{"formula": "wurtzite ZnO", "sg": "P63mc", "xc": "DFT-LDA", "cell volume per atom [Å^3/atom]": 11, "expt.": "volume = 11.90 Å³/atom (298 K, diffraction)"}
{"formula": "ScCuAg2", "sg": "P4mm", "xc": "vdW-DF2", "cell volume per atom [Å^3/atom]": 19}